[PET-OMAD-S+D3(BJ) (machine-learned potential)] Al₄Ga₃NAs₆ (space group R3m): volume = 20.3 Å^3/atom
[HSE06@PBE] GeBiSbTe4, sheet, -0.5% biaxial strain in its plane (remark: doubtful): valence band maximum below the vacuum level = 5.22 eV
[GGA-PBEsol] SnTiS₄ (space group I-4), +3% axial strain in the [001] direction: volume = 25.0 Å^3/atom
[HSE] PbSnSSe, freestanding sheet: calculated E_gap = 1.24 eV
[PBE+D3] CuPS2 (space group Amm2): calculated E_gap = 0.00 eV
[RPBE] PbBaOS (space group R3m), -1% axial strain in the [0001] direction: calculated direct gap Eg,dir = 1.980 eV
[GGA-PBEsol] YNa₂Te₂F (space group Cmmm): directionally averaged hole effective mass (harmonic mean) = 0.638 m_0, isotropic shear modulus μ (Hill approximation) = 20.22 GPa, VRH Young's modulus = 51.67 GPa, Poisson's ratio (Hill) = 0.278, longitudinal sound speed in the polycrystalline material = 4.020 km/s
[GW (G₀W₀@PBEsol)] AlBN₂ (space group P3m1), under biaxial strain of -1.6% in the (0001) plane: calculated E_gap = 5.34 eV
[DFT-LDA] ordered Sn₀.₅Ge₀.₂₅Si₀.₂₅ (space group P3m1), under biaxial strain of +1.5% in the (0001) plane: lowest optical phonon frequency at Γ (imaginary shown as negative) = 45.79 1/cm
[HSE06@PBE] GeSi₂N₄ (space group Cc), -2% axial strain in the [001] direction: calculated direct gap Eg,dir = 5.072 eV
[GGA-PBEsol] CuHg3S4 (space group Pmm2), +2% biaxial strain in the (010) plane, other dimensions held: average DOS within approximately ±0.2 eV of the Fermi level = 0.430 states/eV per atom, E_strained − E_unstrained = 7.480 meV/atom, average of the two in-plane principal stresses (tension taken as positive) = 2.634 GPa
[r²SCAN0] ordered Ge₀.₂₅Si₀.₇₅ (space group P2/m): calculated direct gap Eg,dir = 2.054 eV
[r²SCAN] HfPbSi₃O₉ (space group P-6c2): ρ = 5.334 g/cm^3, average distance from each atom to its closest neighbor = 1.726 Å, lattice parameter a = 6.632 Å, length of lattice vector c = 10.04 Å, Pb-site bond length averaged over the 6 nearest neighbours = 2.659 Å
[MACE-MPA-0 (machine-learned potential)] Co₄MgO₅ (space group R3m) (remark: without LO-TO splitting): highest phonon wavenumber at q = 0 (without LO–TO splitting) = 501 1/cm
[DFT-LDA] CaMg2Bi2 (space group P-3m1), +1.5% uniaxial strain along [0001] (remark: doubtful): electron effective mass m* = 0.05 m_0
[HSE] nevskite (bismuth monoselenide) (space group P-3m1): calculated E_gap = 0.00 eV
[GGA-PBE] SnGeSiN4 (space group Pm), +4.5% biaxial strain in the (100) plane: lattice parameter a = 8.044 Å, cell length b = 3.288 Å, length of lattice vector c = 8.639 Å, ρ = 4.688 g/cm^3, average distance from each atom to its closest neighbor = 1.853 Å, min. Sn–1NN distance = 2.024 Å
[rev-vdW-DF2] GaB₅N₃P₃ (space group P3m1): ρ = 3.215 g/cm^3, average distance from each atom to its closest neighbor = 1.781 Å, lattice parameter a = 2.982 Å, length of lattice vector c = 17.34 Å, Ga-site bond length averaged over the 3 nearest neighbours = 1.964 Å
[PET-OMAD-S (machine-learned potential)] wurtzite ZnO (space group P63mc): volume = 11.8 Å^3/atom [measured: volume = 11.90 Å³/atom (293 K, diffraction)]
[GGA-PBE] AgBS2 (space group I-42d): lowest optical phonon frequency at Γ (imaginary shown as negative) = 42.18 1/cm
[DFT-LDA] NbTiBa₂O₆ (space group P4/mmm), +2% axial strain in the [100] direction: D(EF) = 0.215 states/eV per atom
[GGA-PBE] wurtzite magnesium telluride (space group P6₃mc), under biaxial strain of -1.2% in the (0001) plane: calculated direct gap Eg,dir = 2.399 eV [measured: unstrained MgTe (β, wurtzite, P63mc): band gap = 3.49 eV (direct)]
[PET-OMat-S (machine-learned potential)] cubic strontium disilicide, under biaxial strain of -1.5% in the (111) plane: volume = 23.0 Å^3/atom [measured: unstrained SrSi2 (P4332): volume = 23.26 Å³/atom (diffraction)]
[GGA-PBE] GeSi₂ (space group C2/m), under uniaxial strain of +3% in the [100] direction, other dimensions fixed: electron effective mass m* = 0.19 m_0